formula & symmetry & case & theory & remark & result & measured \\
\hline
Y$_{2}$SiMoO$_{8}$ & No. 82 & - & HSE06 hybrid DFT & without LO-TO splitting & maximum zone-center phonon frequency (no LO-TO splitting) 932 1/cm & - \\
Cu2GaBS4 & I-42m & - & MACE-MPA-0 (machine-learned potential) & without LO-TO splitting & maximum zone-center phonon frequency (no LO-TO splitting) 539 1/cm & - \\
MgLa$_{2}$ & No. 15 & - & DFT (PBEsol) & - & computed band-gap energy 0.00 eV & - \\
CaCd$_{2}$Zn$_{2}$Te$_{5}$ & No. 44 & - & HSE06 hybrid DFT & - & computed smallest valence-to-conduction band gap at the same k-point 1.930 eV & - \\
Sc$_{2}$RhPd & No. 123 & - & MACE-MPA-0 (machine-learned potential) & - & average volume per atom 17.4 Å³/atom & - \\
Y$_{2}$AgSn & No. 225 & - & DFT-LDA & - & second-order elastic constant C$_{44}$ 43.03 GPa; VRH Poisson's ratio 0.348; isotropic aggregate V$_{P}$ 4.048 km/s; aggregate shear-wave velocity V$_{S}$ 1.953 km/s; θ$_{D}$ from the mean sound velocity 228.7 K & - \\
BaRhSiO6 & P312 & - & HSE12s & - & net magnetization 0.33 Bohr magnetons per atom & - \\
MgCd$_{4}$TeS$_{4}$ & No. 44 & - & r²SCAN+D3(BJ) & doubtful: it includes the strain energy of another functional's geometry & heat of formation -0.90 eV per atom & - \\
Cs$_{2}$MoO$_{2}$S$_{2}$ & No. 15 & (001) biaxial strain, ε = -1.2% & vdW-DF & - & computed band-gap energy 2.16 eV & - \\
Cs$_{3}$Bi$_{3}$Te$_{2}$SSe$_{3}$ & No. 8 & - & r2SCAN meta-GGA & - & mean bond length at the Cs site for 6-fold coordination 3.670 Å & - \\
ordered Mg$_{0.75}$Hg$_{0.25}$S & No. 215 & (110) biaxial strain, ε = +3% & PBEsol+D4 & - & strain energy 11.64 meV per atom; average in-plane stress (tensile positive) 2.760 GPa & - \\
CdSiN2 & I-42d & - & r²SCAN+D3(BJ)-ATM & - & lowest Γ-point phonon frequency excluding acoustic modes (imaginary reported as negative) 127.5 1/cm; orientationally averaged electronic relative permittivity ε$_{r}$,∞ 5.330; mean long-wavelength refractive index 2.309; birefringence n$_{∥}$ − n$_{⊥}$ relative to the optic axis -0.063 & - \\
MgCu$_{4}$In & No. 216 & - & SG4 & - & average volume per atom 14.1 Å³/atom & - \\
BeCdGe$_{2}$As$_{4}$ & No. 82 & - & DFT (PBEsol) & - & lowest Γ-point phonon frequency excluding acoustic modes (imaginary reported as negative) 63.61 1/cm; mean phonon thermal conductivity κ$_{ph}$ at a temperature of 300 K 12.81 W/mK; lattice thermal conductivity perpendicular to the c axis at 300 K 13.66 W/mK; κ$_{L}$,c(300 K) 11.12 W/mK; isotopically pure lattice thermal conductivity κ$_{pure}$ at 300 K, averaged over x, y and z 13.22 W/mK & - \\
TaRhGe & No. 216 & - & r2SCAN meta-GGA & - & volumetric mass density 11.30 g/cm3; average nearest-neighbor distance ⟨d$_{NN}$⟩ 2.572 Å; unit cell dimension a 5.939 Å; ⟨d$_{NN}$⟩ (Ge site, 4-fold coordination) 2.572 Å & - \\
Ba4N2FCl & R-3m & - & DFT (PBEsol) & - & average volume per atom 24.4 Å³/atom & - \\
LiHfIrGe & No. 216 & [001]–[110] shear strain: +1.5% & HSE06 hybrid DFT & - & computed smallest valence-to-conduction band gap at the same k-point 2.192 eV & - \\
In$_{2}$PdClBr$_{3}$ & No. 38 & - & r2SCAN meta-GGA & - & volumetric mass density 4.362 g/cm3; average nearest-neighbor distance ⟨d$_{NN}$⟩ 2.654 Å; unit cell dimension a 4.272 Å; lattice parameter b 10.23 Å; unit-cell edge length c 10.64 Å; ⟨d$_{NN}$⟩ (In site, 8-fold coordination) 3.380 Å & - \\
AlN & No. 136 & at 12 gigapascals & r²SCAN+rVV10 & - & average volume per atom 10.2 Å³/atom & AlN (P63mc) at ambient pressure: volume 10.43 Å³/atom (diffraction) \\
TaSi2C3 & P3m1 & - & LAK & - & average DOS within approximately ±0.2 eV of the Fermi level 0.316 states/eV per atom & - \\
Ga$_{2}$AlBN$_{4}$ & No. 111 & (001) biaxial strain, ε = +0.75% & HSE06 hybrid DFT & - & computed band-gap energy 4.24 eV & - \\
ScPt$_{5}$P & No. 123 & - & DFT (PBEsol) & without LO-TO splitting & maximum zone-center phonon frequency (no LO-TO splitting) 354 1/cm & - \\
Sr$_{2}$ScBiO$_{6}$ & No. 87 & - & DFT (PBEsol) & - & heat of formation -2.51 eV per atom & - \\
AgInGeTe2S2 & C2 & - & DFT-LDA & doubtful: it includes the strain energy of another functional's geometry & mixing energy relative to AgInGeS$_{4}$ and AgInGeTe$_{4}$ in the I$\bar{4}$ structure 10.43 meV per atom & - \\
Mg$_{2}$ZnN$_{2}$ & No. 139 & at 12 gigapascals & DFT (PBEsol) & doubtful: the gap is so narrow that the bands may be crossed or inverted & computed band-gap energy 0.10 eV & - \\
CuAu-I-type MnPd & - & +3% [001] uniaxial strain & r2SCAN meta-GGA & - & average volume per atom 14.9 Å³/atom & unstrained MnPd (P4/mmm): volume 14.84 Å³/atom (diffraction) \\
Pd$_{2}$NiIn$_{4}$ & No. 166 & cell parameters taken from Pd$_{2}$NiSn$_{4}$ & DFT (PBEsol) & - & lowest Γ-point phonon frequency excluding acoustic modes (imaginary reported as negative) 72.18 1/cm & - \\
In$_{2}$Al$_{5}$Sb$_{7}$ & No. 119 & - & r2SCAN meta-GGA & - & heat of formation -0.25 eV per atom & - \\
GeNbSi2C3Sn & Cm & - & DFT (PBEsol) & - & θ$_{D}$ from the mean sound velocity 409.1 K & - \\
Cu2ZnGeTeSe3 & P1 & - & HSE06 hybrid DFT & - & heat of formation -0.44 eV per atom & - \\
delta′-NbN & No. 194 & - & r2SCAN meta-GGA & - & lowest Γ-point phonon frequency excluding acoustic modes (imaginary reported as negative) 175.1 1/cm & - \\
Ga$_{6}$AlP$_{5}$As$_{2}$ & No. 160 & cell parameters taken from In$_{6}$AlP$_{5}$As$_{2}$ & HSE12 & - & computed band-gap energy 0.90 eV & - \\